DFT results

1. Ga2SiO5 (space group Pnnm): optB86b-vdW average volume per atom 12 Å3/atom
2. PbGaF₇ (space group P2₁/c): r2SCAN+rVV10 average electron effective mass 0.47 mₑ
3. Sr₈Zn₄Ta₃SbO₂₀F₄ (space group P1), (101)-oriented surface: r2SCAN+rVV10 (remark: perhaps lowered by a distortion) surface energy σ 1.2 J/m^2
4. KCrO₃F (space group P1): r²SCAN r2SCAN electronic dielectric constant 2.52
5. NaNiSi₂O₆ (space group C2/c): r²SCAN average volume per atom 10 Å3/atom
6. BeAl₂SnAs₄ (space group I4̄): r2SCAN+rVV10 E_form -0.4 eV atom⁻¹
7. SmRu₂Si₂ (space group P2₁/m), (001)-oriented surface, same orientation, cut at a different position: r²SCAN surface energy σ 1.8 J/m^2
8. full-Heusler Co₂FeGa, (111)-oriented surface: r²SCAN surface energy σ 2.6 J/m^2
9. Hf2MnCo5B2 (space group P4/mbm): r²SCAN average volume per atom 11 Å3/atom
10. Cs₁₀Ge₄Te₃ (space group R3m): r2SCAN+rVV10 calculated minimum direct band gap 1.49 eV
11. CsMg₆Hf₁₁Cd₃ZnB₃₀ (space group P31m): r²SCAN average volume per atom 13 Å3/atom
12. SrLaMnTaO6 (space group P21): r2SCAN+U bulk modulus 148 GPa
13. Cs₅RbPtTe₂ (space group Amm2): r²SCAN r2SCAN electronic dielectric constant 4.32
14. TiV₄RuAg₂ (space group P4/nmm): PBEsol E_form -0.1 eV atom⁻¹
15. KMn₂FeO₆ (space group C2/m): r2SCAN+U (remark: the magnetic order is undecided) net magnetization 0.1 μB per atom
16. Ag2Ga2SeS3 (space group C2): the study of doping limits (r2SCAN, against HSE06's band edges) n-type doping limit below the CBM 0.53 eV, p-type doping limit above the VBM -0.02 eV
17. K2Hf2SnO7 (space group Pnma): HSE06 calculated energy gap 4.8 eV
18. Mg₂Sn₇Te₁₀ (space group R3̄m): r²SCAN E_form -0.4 eV atom⁻¹
19. LuWO4 (space group P2/c), (11-1) surface: r2SCAN+U surface energy σ 0.9 J/m^2
20. Zn₂InGaO₅ (space group P6₃/mmc): r²SCAN G-modulus 57 GPa, Young modulus 153 GPa
21. Mn₅GaB₂ (space group I4/mcm): r²SCAN average volume per atom 11 Å3/atom
22. Mo₃Pd₂₅In₄ (space group P4mm): r²SCAN G-modulus 64 GPa, Young modulus 171 GPa
23. Hf3ZnC2Bi (space group R3m), (0001) surface: r²SCAN surface energy σ 0.2 J/m^2
24. pyrochlore Pb₂Ta₂O₇ (space group Fd3̄m): r2SCAN+rVV10 E_form -2.5 eV atom⁻¹
25. Sr4ScIrSb2O12 (space group R-3): r²SCAN density 6.60 g cm⁻³, decomposition energy (negative if stable) 43 meV/atom, cohesion energy 5.36 eV atom⁻¹
26. fluorite HfO₂, (331)-oriented surface: r²SCAN surface energy σ 1.3 J/m^2
27. MgSe (space group P6₃/mmc): r2SCAN+rVV10 E_form -1.5 eV atom⁻¹ [observed: MgSe (phase not stated): formation enthalpy -65.2 kcal/mol (298 K)]
28. Cu₃TaSe₂S₂ (space group F4̄3m): DD-r2SCANH with spin-orbit coupling difference between the lowest direct and fundamental band gaps (E_dir − E_g) in DD-r2SCANH 0.22 eV
29. NaLi3Ca2Zr2F16 (space group P-4): a hybrid's calculation of manganese's light (HSE06 ΔSCF on r2SCAN+U's structure, scaled to measurement) Mn²⁺ emission energy 2.46 eV
30. Li₂Cr₂O₇ (space group Pnma): r2SCAN+rVV10 density 2.01 g cm⁻³, decomposition energy (negative if stable) 39 meV/atom, cohesion energy 4.75 eV atom⁻¹
31. Zr₆GeSi (space group Amm2): r²SCAN E_form -0.5 eV atom⁻¹
32. Ru₅H (space group C2/m): r²SCAN density 11.81 g cm⁻³, decomposition energy (negative if stable) 72 meV/atom, cohesion energy 5.56 eV atom⁻¹, DOS(E_F) 0.75 per eV per atom